## rutile CuF2 [P4_2/mnm, tetragonal]
LDA results
magnetic moment: 0.00 μB/atom

## MnRh6Co [P-6m2, hexagonal], under uniaxial strain of -1.2% in the [1-100] direction
GGA-PBE results
magnetic moment: 0.04 μB/atom

## GdPd9Ga2 [I41/amd]
PBE+U results
magnetic moment: 0.60 μB/atom

## PrAu2Cd [Fm-3m, cubic]
GGA-PBEsol results
remark: not the ground state
magnetic moment: 0.58 μB/atom

## MoCo2Al [P4/mmm], on the lattice of TiCo2Al
GGA-PBE results
magnetic moment: 0.72 μB/atom

## Mo6Fe11B5 [C2/m, monoclinic]
GGA-PBE results
magnetic moment: 0.59 μB/atom

## Cs2Ni3PbF12 [R-3m]
PBE+U results
magnetic moment: 0.11 μB/atom

## Ti2V2Mn2FeCo [P4mm], -2% uniaxial strain along [001]
GGA-PBEsol results
magnetic moment: 0.07 μB/atom

## VSe [Cmcm, orthorhombic], +2.25% shear deformation between [010] and [001]
GGA-PBEsol results
magnetic moment: 0.00 μB/atom

## Bi2FeAlO6 [Pmm2], +2% biaxial strain in the (001) plane
r²SCAN+rVV10 results
remark: not the ground state
magnetic moment: 0.50 μB/atom

## K2AgMnF6 [Fm-3m, cubic]
LDA results
magnetic moment: 0.40 μB/atom

## B20 MnSi, under uniaxial strain of +2% in the [110] direction
GGA-PBEsol results
magnetic moment: 0.49 μB/atom
measured: unstrained MnSi (cubic B20, P213): saturation moment per atom = 0.2 μB (single crystal, SQUID magnetometry)

## Mn2Ir3Cu3 [P-4m2, tetragonal], under an applied pressure of 15 GPa
GGA-PBE results
magnetic moment: 0.77 μB/atom

## W3VS8 [P-6m2, hexagonal], (0001)-plane biaxial strain: -1.5%
PBE+D3(BJ) results
magnetic moment: 0.06 μB/atom

## 1T-CrS2
rev-vdW-DF2 results
magnetic moment: 0.68 μB/atom

## MnFe6Co [P4/mmm, tetragonal], (001)-plane biaxial strain: -1.5%
TPSS results
magnetic moment: 2.01 μB/atom

## Fe3CoPt3Ni5 [Pmm2, orthorhombic]
optB86b-vdW results
magnetic moment: 1.22 μB/atom

## Heusler MnCo2Si [Fm-3m, cubic]
GGA-PBE results
magnetic moment: 1.25 μB/atom
measured: saturation moment per atom = 1.25 μB (L2_1 Heusler)

## HfVTiO6 [P3m1, trigonal]
GGA-PBEsol results
magnetic moment: 0.11 μB/atom

## B2 CoFe [Pm-3m, cubic]
GGA-PBE results
magnetic moment: 2.25 μB/atom
measured: saturation moment per atom = 2.5 μB (ordered CsCl type, 298 K, atomically ordered, approximate value)

## Fe3Co2Cu7 [P-4m2], at 8 GPa
GGA-PBE results
magnetic moment: 0.94 μB/atom

## MnOsCoNi5 [Pmm2]
GGA-PBEsol results
magnetic moment: 0.76 μB/atom

## MnRhIn2 [Fm-3m, cubic], under an applied pressure of 3 GPa
TPSS results
magnetic moment: 1.00 μB/atom

## Fe3PdNi2 [C2/m, monoclinic], (001)-plane biaxial strain: +2%
r²SCAN results
magnetic moment: 1.73 μB/atom